DFT results

Within PBEsol on HSE06 bands + SOC, orthorhombic YScN$_2$ (Pmmn, orthorhombic) (+0.75% (001) biaxial strain) is found to have an electron mobility (directional average, 300 K) of 471.4 cm2/V·s, a mean electron mobility in the plane of strain at room temperature of 468.1 cm2/V·s, an electron drift mobility at room temperature, perpendicular to the strain plane of 478.0 cm2/V·s, an orientation-averaged mobility of holes at room temperature of 205.0 cm2/V·s, a ⟨μ$_h$⟩ in the strained plane (300 K) of 169.8 cm2/V·s and a component of the hole mobility tensor normal to the strained plane at room temperature of 275.2 cm2/V·s. Within PBEsol on HSE06 bands + SOC, Al2PAs (P-4m2) (-2.4% uniaxial strain along [001]) is found to have an electron mobility (directional average, 300 K) of 649.6 cm2/V·s, a μ$_n$ (∥ stress, 300 K) of 842.6 cm2/V·s, an orientation-averaged mobility of holes at room temperature of 231.9 cm2/V·s and a mean hole mobility transverse to the applied stress at room temperature of 203.9 cm2/V·s. Within PBEsol on HSE06 bands + SOC, InGaAl2N4 (C2/m) (at 2.5 GPa) is found to have an electron mobility (directional average, 300 K) of 316.9 cm2/V·s. cubic MgZn$_3$S$_4$ (P$\bar{4}$3m, cubic) (-4.5% (001) biaxial strain) was studied in PBEsol on HSE06 bands + SOC, where its electron mobility (directional average, 300 K) equals 390.9 cm2/V·s, its mean electron mobility in the plane of strain at room temperature equals 384.9 cm2/V·s, its electron drift mobility at room temperature, perpendicular to the strain plane equals 403.1 cm2/V·s, its orientation-averaged mobility of holes at room temperature equals 46.87 cm2/V·s, its ⟨μ$_h$⟩ in the strained plane (300 K) equals 49.06 cm2/V·s and its component of the hole mobility tensor normal to the strained plane at room temperature equals 42.48 cm2/V·s. Within PBEsol on HSE06 bands + SOC, β-GaS (P63/mmc) (-1.5% uniaxial strain along [0001]) is found to have an electron mobility (directional average, 300 K) of 51.87 cm2/V·s, a μ$_n$ (∥ stress, 300 K) of 37.54 cm2/V·s, an electron mobility μ$_e$ at room temperature averaged over directions normal to the stress axis of 59.04 cm2/V·s, an orientation-averaged mobility of holes at room temperature of 84.14 cm2/V·s, a μ$_p$ (∥ stress, 300 K) of 193.9 cm2/V·s and a mean hole mobility transverse to the applied stress at room temperature of 29.25 cm2/V·s. As measured, unstrained GaS (P63/mmc) has an electron mobility of 12 cm²/(V s) (Hall mobility) and a hole mobility of 80 cm²/(V s). Within PBEsol on HSE06 bands + SOC, tetragonal barium disulfide (I4/mcm, tetragonal) (remark: doubtful: the result may have an error that comes from the set-up or the analysis) is found to have an electron mobility (directional average, 300 K) of 26.57 cm2/V·s, an electron mobility in the ab plane at room temperature of 19.11 cm2/V·s and an electron mobility along the c axis at room temperature of 41.48 cm2/V·s. Within PBEsol on HSE06 bands + SOC, HfZrS4 (P-3m1) (+2.25% biaxial strain in the (0001) plane) is found to have an electron mobility (directional average, 300 K) of 12.34 cm2/V·s, a mean electron mobility in the plane of strain at room temperature of 18.08 cm2/V·s, an electron drift mobility at room temperature, perpendicular to the strain plane of 0.851 cm2/V·s, an orientation-averaged mobility of holes at room temperature of 21.50 cm2/V·s, a ⟨μ$_h$⟩ in the strained plane (300 K) of 9.356 cm2/V·s and a component of the hole mobility tensor normal to the strained plane at room temperature of 45.78 cm2/V·s. Within PBEsol on HSE06 bands + SOC, ZrS3 (P21/m) (-3.6% biaxial strain in the (001) plane) is found to have an electron mobility (directional average, 300 K) of 98.18 cm2/V·s, a mean electron mobility in the plane of strain at room temperature of 120.5 cm2/V·s, an electron drift mobility at room temperature, perpendicular to the strain plane of 53.53 cm2/V·s, an orientation-averaged mobility of holes at room temperature of 57.94 cm2/V·s, a ⟨μ$_h$⟩ in the strained plane (300 K) of 79.76 cm2/V·s and a component of the hole mobility tensor normal to the strained plane at room temperature of 14.30 cm2/V·s. Measurements on ZrS3 (P21/m) find an electron mobility of 10.3 cm²/(V s) (2.3e+16 carriers per cm³, 289 K, Hall mobility, Hall effect). Nowotny–Juza lithium zinc arsenide (+2% uniaxial strain parallel to [110]) was studied in PBEsol on HSE06 bands + SOC, where its electron mobility (directional average, 300 K) equals 1350 cm2/V·s, its μ$_n$ (∥ stress, 300 K) equals 1379 cm2/V·s, its electron mobility μ$_e$ at room temperature averaged over directions normal to the stress axis equals 1335 cm2/V·s, its orientation-averaged mobility of holes at room temperature equals 216.0 cm2/V·s, its μ$_p$ (∥ stress, 300 K) equals 140.7 cm2/V·s and its mean hole mobility transverse to the applied stress at room temperature equals 253.7 cm2/V·s. In experiments on LiZnAs (F-43m), the hole mobility is 30 cm²/(V s) (1e+17 carriers per cm³, 295 K, Hall mobility, Hall effect). In experiments on unstrained LiZnAs (F-43m), the electron mobility is 4.8 cm²/(V s). Within PBEsol on HSE06 bands + SOC, rock-salt zinc monoxide (+0.75% (110) biaxial strain) is found to have an electron mobility (directional average, 300 K) of 402.9 cm2/V·s, a mean electron mobility in the plane of strain at room temperature of 400.6 cm2/V·s and an electron drift mobility at room temperature, perpendicular to the strain plane of 407.3 cm2/V·s. When unstrained ZnO (adamantine, P63mc) is measured, the electron mobility is 200 cm²/(V s) (300 K, Hall mobility). Within PBEsol on HSE06 bands + SOC, 3R-MoTe2 (R3m) (+3% biaxial strain in the (0001) plane) (remark: doubtful) is found to have an electron mobility (directional average, 300 K) of 124.5 cm2/V·s, a mean electron mobility in the plane of strain at room temperature of 186.5 cm2/V·s, an electron drift mobility at room temperature, perpendicular to the strain plane of 0.458 cm2/V·s, an orientation-averaged mobility of holes at room temperature of 70.52 cm2/V·s, a ⟨μ$_h$⟩ in the strained plane (300 K) of 97.05 cm2/V·s and a component of the hole mobility tensor normal to the strained plane at room temperature of 17.46 cm2/V·s. Within PBEsol on HSE06 bands + SOC, trigonal Ga$_2$BP$_3$ (P3m1, trigonal) (+1.2% uniaxial strain parallel to [0001]) is found to have an electron mobility (directional average, 300 K) of 192.3 cm2/V·s, a μ$_n$ (∥ stress, 300 K) of 200.3 cm2/V·s, an electron mobility μ$_e$ at room temperature averaged over directions normal to the stress axis of 188.4 cm2/V·s, an orientation-averaged mobility of holes at room temperature of 464.3 cm2/V·s, a μ$_p$ (∥ stress, 300 K) of 206.0 cm2/V·s and a mean hole mobility transverse to the applied stress at room temperature of 593.4 cm2/V·s. Within PBEsol on HSE06 bands + SOC, trigonal YScGaN$_3$ (P3m1, trigonal) is found to have an electron mobility (directional average, 300 K) of 285.9 cm2/V·s, an electron mobility in the ab plane at room temperature of 284.7 cm2/V·s, an electron mobility along the c axis at room temperature of 288.4 cm2/V·s, a μ$_n$ (∥ stress, 300 K) of 284.7 cm2/V·s, an electron mobility μ$_e$ at room temperature averaged over directions normal to the stress axis of 286.6 cm2/V·s and an orientation-averaged mobility of holes at room temperature of 139.6 cm2/V·s. SiC (P-6m2) (at 3 GPa) was studied in PBEsol on HSE06 bands + SOC, where its electron mobility (directional average, 300 K) equals 254.2 cm2/V·s, its electron mobility in the ab plane at room temperature equals 324.1 cm2/V·s, its electron mobility along the c axis at room temperature equals 114.3 cm2/V·s, its orientation-averaged mobility of holes at room temperature equals 81.72 cm2/V·s, its hole drift mobility μ$_p$ (⊥ c, T = 300 K) equals 94.10 cm2/V·s and its μ$_h$ (∥ c, 300 K) equals 56.94 cm2/V·s. In experiments on SiC (4-layer polytype, P63mc) at ambient pressure, the electron mobility is 900 cm²/(V s) (300 K, handbook's upper value for pure samples). In experiments on SiC (4H, P63mc), the hole mobility is 115 cm²/(V s) (along c, 298 K, light doping, 1e14 cm-3). In experiments on SiC (4H, P63mc) at ambient pressure, the electron mobility is 950 cm²/(V s) (in the basal plane), the electron mobility is 0.1 m²/(V s) (along c) and the hole mobility is 120 cm²/(V s) (in the basal plane, 298 K). In experiments on SiC (phase not stated) at ambient pressure, the hole mobility is 40 cm²/(V s) (300 K, drift mobility, highest value obtained). chalcopyrite cadmium silicon diarsenide (I$\bar{4}$2d, tetragonal) was studied in PBEsol on HSE06 bands + SOC, where its electron mobility (directional average, 300 K) equals 4159 cm2/V·s, its electron mobility in the ab plane at room temperature equals 3922 cm2/V·s, its electron mobility along the c axis at room temperature equals 4634 cm2/V·s, its orientation-averaged mobility of holes at room temperature equals 578.4 cm2/V·s, its hole drift mobility μ$_p$ (⊥ c, T = 300 K) equals 422.9 cm2/V·s and its μ$_h$ (∥ c, 300 K) equals 889.3 cm2/V·s. In the lab, CdSiAs2 (I-42d) shows a hole mobility of 500 cm²/(V s) (chalcopyrite) and a hole mobility of 500 cm²/(V s) (295 K). Within PBEsol on HSE06 bands + SOC, rhombohedral ScKS$_2$ (R$\bar{3}$m, rhombohedral) is found to have an electron mobility (directional average, 300 K) of 30.58 cm2/V·s, an electron mobility in the ab plane at room temperature of 34.91 cm2/V·s and an electron mobility along the c axis at room temperature of 21.92 cm2/V·s.